DFT results

rhombohedral CdZnSSe (space group R3m, no. 160), (11-20)-oriented surface, t_film = 6.1 Å by PBE+D3(BJ) → calculated E_gap 1.82 eV; vs experimental value: Cd0.5Zn0.5S0.5Se0.5 (wurtzite, P63mc): band gap = 2.45 eV (film, 300 K, optical transmission)
monoclinic dilithium carbonate by DFT-PBE (remark: doubtful: it includes the strain energy of another functional's geometry) → ΔH_f -1.91 eV atom⁻¹; vs experimental value: formation enthalpy = -1215.9 kJ/mol (298 K)
orthorhombic HfIr3Rh3As4 (space group Amm2, no. 38) by DFT-PBE → average DOS within approximately ±0.4 eV of the Fermi level 0.505 states/eV per atom
monoclinic Na5InSe2S2 (space group P21, no. 4) by MACE-MPA-0 (machine-learned potential) → bulk modulus 22 GPa
CrGe2Se3 (space group Immm) by WC → magnetic moment per atom 0.67 μ_B/atom
rhombohedral elemental magnesium (space group R-3m, no. 166), (10-11)-oriented surface, t_film = 11.0 Å by LDA (VWN) → average DOS within approximately ±0.2 eV of the Fermi level 0.445 states/eV per atom
trigonal Sn2GeSeTe2 (space group P3m1, no. 156), neutral Ge vacancy (VGe), 24-site supercell by rSCAN → calculated widest band gap in the vicinity of the Fermi level 0.575 eV, calculated gap between the highest occupied and lowest unoccupied levels 0.000 eV
GeSiO4 (space group I41md), (110) surface, 8.6 Å film by DFT (LDA) → ionization potential (IP) 8.76 eV
orthorhombic ZnCdIn2Al2O8 (space group Imm2, no. 44) by DFT-HSE06 → calculated E_gap 3.37 eV
tetragonal Fe3Co2Ni (space group P4/mmm, no. 123), Pt replacing Fe (PtFe) (next to 4 Co, 6 Fe and 4 Ni), 16.7% Pt-doped by LAK → average DOS within approximately ±0.4 eV of the Fermi level 0.469 states/eV per atom, spin polarization P close to the Fermi level -51.57 %, net spin magnetic moment per cell 24.06 μ_B, maximum local spin moment 3.271 μ_B
trigonal GaAlInP3 (space group P3m1, no. 156), (11-20)-oriented surface, t_film = 4.0 Å by r2SCAN+D3(BJ)-ATM → ionization potential (IP) 5.91 eV
2H β-gallium monoselenide, ultrathin sheet, 4 ML by PBE+D3(BJ) → cleaving energy 0.30 J/m^2
tetragonal SrGa4 (space group I4/mmm, no. 139) by PET-OMAD-S (machine-learned potential) → volume per atom 20.5 A^3/atom; vs experimental value: volume = 21.19 Å³/atom (diffraction)
orthorhombic Pd3B (space group Pnma, no. 62), (001)-oriented surface, t_film = 4.8 Å by r2SCAN+rVV10 → average DOS within approximately ±0.2 eV of the Fermi level 0.342 states/eV per atom
Mo2S3Te (space group P3m1), neutral S-on-Mo antisite (next to 3 S and 3 Te), 24-atom cell by PBE+D3(BJ) → mean radial displacement of the defect's first coordination shell (positive outward) 0.082 Å, largest host-atom relaxation distance 0.122 Å
wurtzite zinc monoxide, neutral Zn vacancy (VZn), 36-site supercell by AM05 (remark: doubtful: the moment doesn't fit the electron count, so bands are partly filled on this k-mesh) → net spin magnetic moment per cell 1.877 μ_B, maximum local spin moment 0.268 μ_B
tetragonal Sn2GeSiO8 (space group I-4, no. 82) by HSE06@PBE → calculated widest band gap in the vicinity of the Fermi level 2.980 eV, calculated gap between the highest occupied and lowest unoccupied levels 2.980 eV
monoclinic W3AlMo2N6 (space group Cm, no. 8) by DFT-PBE → average distance d_avg from Mo to the 6 nearest atoms 2.220 Å, average distance d_avg from Al to the 6 nearest atoms 2.069 Å
orthorhombic CoFe (space group Cmme, no. 67) by DFT-r2SCAN → average DOS within approximately ±0.2 eV of the Fermi level 0.681 states/eV per atom, Fermi velocity averaged over the Fermi surface 4.007 10⁵ m/s, spin polarization P close to the Fermi level -61.48 %, maximum local spin moment 2.681 μ_B; vs experimental value: Fe0.5Co0.5 (B2, Pm-3m): ordered moment = 3 μB (for Fe, ordered alloy, approximate value, polarised neutron diffraction)
LiMnNbO4 (space group P4322), neutral Mn vacancy, 28-atom cell, from the pure elements by DFT-r2SCAN (remark: doubtful: it includes the strain energy of another functional's geometry) → formation energy 3.66 eV
orthorhombic Sn6SiGeO16 (space group Immm, no. 71) by DFT (LDA) → volume per atom 10.8 A^3/atom
cubic strontium titanium oxide by revPBE → volume per atom 12.5 A^3/atom; vs experimental value: volume = 11.91 Å³/atom (diffraction)
metacinnabar (mercury(II) sulfide), (110)-oriented surface, t_film = 10.4 Å by DFT-HSE06 → conduction band minimum below the vacuum level 4.68 eV
anti-rutile dititanium nitride, (001)-oriented surface, t_film = 6.0 Å by DFT-PBEsol → surface formation energy 2.98 J/m^2